Simulation summary

Crystal  Symmetry  System  lab value  Functional  Result
tetragonal Mn2Ga5  #127  at p = 6 GPa  Mn2Ga5 (P4/mbm) at ambient pressure: volume 15.19 Å³/atom (293 K, diffraction)  PET-OMat-S (machine-learned potential)  atomic volume 14 Å^3/atom
monoclinic CoPd2NiGe8  #5  -  -  r2SCAN meta-GGA  formation energy -0.1 eV atom⁻¹